DFT results

Formula; Symmetry; Case; lab value; Functional; Remark; Result
LiInO2; Cmmm; -; -; GGA-PBEsol; without LO-TO splitting; highest-frequency Γ mode without LO–TO splitting 563 1/cm
AlAsO4; P3121; -; -; GGA-PBEsol; doubtful; orientationally averaged effective hole mass (harmonic average) 4.006 mₑ
Cu2S; P43212; -; -; PET-OMat-S (machine-learned potential); without LO-TO splitting; highest-frequency Γ mode without LO–TO splitting 311 1/cm
ZnMnOTe; P3m1; (0001) biaxial strain, ε = -1%; -; CHGNet 0.3.0 (machine-learned potential); doubtful: it relaxed to a cell whose proportions differ from the given one's by over 8%; mean atomic volume 20 Å³/atom
CoPt3Sn4; R3m; -; -; GGA-PBEsol; -; Fermi-level density of states 0.509 states/eV per atom
Sr3Re2FeO9; P63mc; -; -; PBE+U; -; magnetic moment 0.3 μ_B/atom
Nb2TaN3; C2/m; at p = 15 GPa; -; r²SCAN; -; "a-axis lattice constant 13.47 Å; b-axis length 3.049 Å; c-axis lattice parameter 6.146 Å; crystallographic density Dx 10.95 g/cm3; average distance from each atom to its closest neighbor 2.131 Å; shortest Ta–X distance (X in the first shell) 2.066 Å"
CsRbPb2I6; P4/mmm; -; -; GGA-PBEsol; -; orientationally averaged effective hole mass (harmonic average) 0.116 mₑ
Zn5S3SeTe; R3m; -; -; GGA-PBE; doubtful: the gap is so narrow that the bands may be inverted; orientationally averaged effective hole mass (harmonic average) 0.256 mₑ
Na2SeO3; P321; (0001) biaxial strain, ε = +1.5%; -; DFT-LDA; -; effective mass of electrons 1.14 mₑ
ZnGeN2; R3m; -; ZnGeN2 (Pna21): highest zone-centre phonon = 785.9 cm⁻¹ (single crystal, polarized micro-Raman); SevenNet-0+D3(BJ) (machine-learned potential); without LO-TO splitting; highest-frequency Γ mode without LO–TO splitting 762 1/cm
NiFeZnO4; Imma; -; -; optB88-vdW; -; magnetic moment 0.0 μ_B/atom
WMoS3Se; Cm; -; -; r2SCAN+D3(BJ); -; "a-axis lattice constant 12.67 Å; b-axis length 3.206 Å; c-axis lattice parameter 5.546 Å; crystallographic density Dx 6.779 g/cm3; average distance from each atom to its closest neighbor 2.419 Å; conventional unit-cell parameter β 98.34 degrees"
B2 AlCo; -; under uniaxial strain of +4.5% in the [111] direction, other dimensions fixed; -; SevenNet-0 (machine-learned potential); -; "E_strain 20.14 meV per atom; uniaxial stress σ (positive in tension) 11.09 GPa"
epsilon-Cu3Sn; Pmmn; +0.75% biaxial strain in the (001) plane; "Cu3Sn (Pmmn): a = 4.32, b = 5.49, c = 4.74 Å (diffraction, on the paper's own axes); unstrained Cu3Sn (orthorhombic Cu3Ti type, Pmmn): density = 8.9 g/cm³"; DFT-LDA; -; "a-axis lattice constant 4.240 Å; b-axis length 5.427 Å; c-axis lattice parameter 4.685 Å; crystallographic density Dx 9.530 g/cm3; average distance from each atom to its closest neighbor 2.569 Å; shortest Cu–X distance (X in the first shell) 2.535 Å"
Sn4RuLi; I4/mcm; -; -; r²SCAN; -; ΔHf -0.2 eV per atom
TiWSSe3; P3m1; -; -; PBE+D3(BJ); -; "a-axis lattice constant 3.323 Å; c-axis lattice parameter 12.38 Å; crystallographic density Dx 7.021 g/cm3; average distance from each atom to its closest neighbor 2.498 Å"
alpha-PbO2-type GeO2; -; -; GeO2 (P42/mnm): volume = 9.20 Å³/atom (diffraction); GGA-PBEsol; -; mean atomic volume 9 Å³/atom
HfSnSe2Te2; Pm; -; -; r2SCAN+D3(BJ); -; DOS within ~0.2 eV of EF 0.182 states/eV per atom
TaAlO4; Cmc21; at p = 10 GPa; -; HSE06@PBE; -; calculated bandgap 4.8 eV
ordered RuGe0.5Si0.5; P21; -; -; PET-OMat-S (machine-learned potential); -; ΔHf -0.4 eV per atom
LaLiSb2O7; I-4m2; under biaxial strain of -4.5% in the (001) plane, other dimensions fixed; -; SCAN; -; effective mass of electrons 0.33 mₑ
SrCo2As2; I4/mmm; -; -; AM05; -; "DOS within ~0.2 eV of EF 0.662 states/eV per atom; electron spin polarization in an energy window around EF 13.46 %; maximum site-projected spin moment 0.562 μB"
AlMn6Si; Pm-3; -; -; DFT-LDA; doubtful: it includes the strain energy of another functional's geometry; ΔHf -0.2 eV per atom
TiCrLiO4; Imma; (010) biaxial strain, ε = +2.4%; -; GGA-PBEsol; -; magnetic moment 0.0 μ_B/atom
In4P2AsSb; Amm2; -; -; r²SCAN; -; mean atomic volume 29 Å³/atom
rock-salt CdTe; Fm-3m; -; -; DFT-LDA; -; "DOS within ~0.2 eV of EF 0.451 states/eV per atom; Fermi-surface average of vF 6.088 10⁵ m/s"
Rh; Fm-3m; -; C44 = 184 GPa (fcc, 300 K), Poisson's ratio = 0.26 (fcc, 293 K), longitudinal speed of sound = 6190 m/s, transverse speed of sound = 3465 m/s (polycrystal, 293 K), Debye temperature = 480 K (low-temperature value); optB88-vdW; -; "second-order elastic constant C44 176.0 GPa; Poisson's ratio (Voigt–Reuss–Hill average) 0.257; longitudinal wave speed cL in a polycrystal 6.093 km/s; polycrystalline shear wave velocity 3.485 km/s; elastic-constant Debye temperature TD 475.7 K"
Zn8CdMgO10; P3m1; under uniaxial strain of +2% in the [1-100] direction, other dimensions fixed; -; GGA-PBEsol; -; "average distance from each atom to its closest neighbor 1.994 Å; shortest O–X distance (X in the first shell) 1.962 Å; longest O bond length in the first coordination shell 2.231 Å"
Ce3Ga; Pm-3m; at 1.5 GPa; -; DFT-LDA; -; "a-axis lattice constant 4.443 Å; crystallographic density Dx 9.275 g/cm3; average distance from each atom to its closest neighbor 3.142 Å; shortest Ga–X distance (X in the first shell) 3.142 Å; longest Ga bond length in the first coordination shell 3.142 Å; change in cell volume -2.010 %"
wurtzite CdSe; P63mc; -; volume = 28.05 Å³/atom (diffraction); PBE+D3(BJ); -; mean atomic volume 29 Å³/atom
Sn2NiAg5; Pmm2; +1% strain applied along the [100] axis; -; DFT-LDA; -; mean atomic volume 17 Å³/atom